Crystal, Symmetry, Functional, Remark, Result, experiment
FrFeF6, R-3, r²SCAN, without LO-TO splitting, ω_max(Γ) 676 cm⁻¹, -
BeCdSe₂, "Pmc2₁, No. 26", r2SCAN0, -, calculated energy band gap 3.48 eV, -
NaAlS2, R-3m, r²SCAN, -, formation energy from the elements -1.39 eV per atom, -
HfSnS₂Te₂, "P-3m1, No. 164", rVV10, -, lowest Γ-point phonon frequency excluding acoustic modes (imaginary reported as negative) 26.99 cm⁻¹, -
Ca4Cl5F3, Pm, HSE06, -, calculated energy band gap 6.50 eV, -
FeB, "Cmcm, No. 63", BEEF-vdW, -, mean atomic volume 8.1 Å³/atom, "FeB (Pnma): volume = 8.23 Å³/atom (300 K, diffraction)"
Sr₂LuSbO₆, "C2/m, No. 12", PBEsol, -, Debye characteristic temperature from elastic data 448.6 K, -
In₃PAsSb, "Imm2, No. 44", r²SCAN, -, lowest Γ-point phonon frequency excluding acoustic modes (imaginary reported as negative) 44.15 cm⁻¹; isotropic average of the lattice thermal conductivity tensor at room temperature 12.91 W/m·K; directionally averaged lattice thermal conductivity at room temperature without isotope scattering 12.96 W/m·K, -
PbMgSSe, "C2/m, No. 12", B3PW91, -, calculated energy band gap 2.71 eV, -
In₂O₃, "P31c, No. 159", PET-OMat-S+D3(BJ) (machine-learned potential), -, mean atomic volume 13.8 Å³/atom, In2O3 (R-3c): volume = 12.61 Å³/atom (diffraction)
ordered Ga₀.₅Al₀.₅Te₀.₁₂₅Se₀.₈₇₅, "P3m1, No. 156", optPBE-vdW, -, formation energy from the elements -0.66 eV per atom, -
AlNbO₄, "F-43m, No. 216", LDA, -, lowest Γ-point phonon frequency excluding acoustic modes (imaginary reported as negative) -36.63 cm⁻¹, -